Calculations on Sb at the Se position in a sheet of Al2SeS (substitution level 1/9) with r²SCAN yield a largest local spin magnetic moment μ_spin of 0.234 μB.
Calculations on a two-dimensional crystal of Fe2AsPTe6 with GGA-PBEsol yield a largest local spin magnetic moment μ_spin of 0.070 μB.
Calculations on Cl at the S position in pyrite-type CdS2 (dopant: Cl, 6.25%) with GGA-PBE yield a largest local spin magnetic moment μ_spin of 0.649 μB.
Calculations on GaVO3 (space group R-3, #148) with vdW-DF2 yield a largest local spin magnetic moment μ_spin of 1.781 μB.
Calculations on Zn substituting for In (3-fold site) in GaInO3 (space group R3) (12.5% Zn) with GGA-PBEsol yield a largest local spin magnetic moment μ_spin of 0.094 μB.
Calculations on cobalt blue (Al2CoO4) with GGA-PBE yield a largest local spin magnetic moment μ_spin of 2.561 μB. In the lab, it shows an ordered moment of 1.9 μB (spinel, for Co, collinear, along [001]).
Calculations on Ba at the K position in perovskite NiKF3 (space group Pm-3m, #221) (dopant: Ba, 25%) with DFT-LDA yield a largest local spin magnetic moment μ_spin of 1.507 μB.
Calculations on Al2FeMnF10 (space group C2/m, #12) with GGA-PBEsol yield a largest local spin magnetic moment μ_spin of 4.648 μB.
Calculations on Pd at the Ni position (6-fold site) in AuBe5-type Ni5Zr (space group F-43m, #216) (dopant: Pd, 5%) with GGA-PBE yield a largest local spin magnetic moment μ_spin of 0.294 μB.
With HSE, we obtain for NbTiO4 (space group I-4m2, #119) a largest local spin magnetic moment μ_spin of 0.455 μB.
With GGA-PBEsol, we obtain for NiMnP2S6 (space group C2, #5) a largest local spin magnetic moment μ_spin of 3.970 μB.
With GGA-PBEsol, we obtain for PbEuTe2 (space group R-3m, #166) a largest local spin magnetic moment μ_spin of 7.041 μB.
With r²SCAN+rVV10, we obtain for a two-dimensional crystal of alpha-TiCl3 (thickness 1 layer) a largest local spin magnetic moment μ_spin of 0.893 μB.
Calculations on Mn2SrBaO6 (space group P-6m2, #187) with r²SCAN (remark: not the ground state) yield a largest local spin magnetic moment μ_spin of 2.796 μB.
Calculations on CrNaSSe (space group R3m, #160) with GGA-PBEsol yield a largest local spin magnetic moment μ_spin of 3.354 μB.
Calculations on rhombohedral CrCl3 (space group R-3, #148) with DFT-LDA yield a largest local spin magnetic moment μ_spin of 2.749 μB. When it is measured, the ordered moment is 2.86 μB (for Cr, at 5.5 K, by neutron diffraction, on a single crystal).
Calculations on B at the C position in otavite (CdCO3) (space group R-3c, #167) (dopant: B, 12.5%) with DFT-LDA yield a largest local spin magnetic moment μ_spin of 0.160 μB.
With r²SCAN+rVV10, we obtain for ilmenite-type SnMnO3 a largest local spin magnetic moment μ_spin of 4.152 μB.
Calculations on FeTiI6 (space group R3, #146) with DFT-LDA yield a largest local spin magnetic moment μ_spin of 3.334 μB.
Calculations on MoPO5 (space group P4/n, #85) with r²SCAN yield a largest local spin magnetic moment μ_spin of 0.868 μB.
With GGA-PBE, we obtain for ilmenite-type NiMnO3 (space group R-3, #148) a largest local spin magnetic moment μ_spin of 2.251 μB. Measurements on it find an ordered moment of 2.2 μB (for Mn, neutron diffraction).
Calculations on a neutral In vacancy in YSc2InN4 (space group R-3m) (32-atom cell) with r²SCAN yield a largest local spin magnetic moment μ_spin of 0.098 μB.
With r²SCAN, we obtain for a neutral vacancy on the Ga sublattice in GaIn2YN4 (space group Cm, #8) (32-atom simulation cell) a largest local spin magnetic moment μ_spin of 0.588 μB.
Calculations on P at the O position in TlRbO (space group P4/nmm, #129) (substitution level 1/8) with PBE+D4 yield a largest local spin magnetic moment μ_spin of 0.477 μB.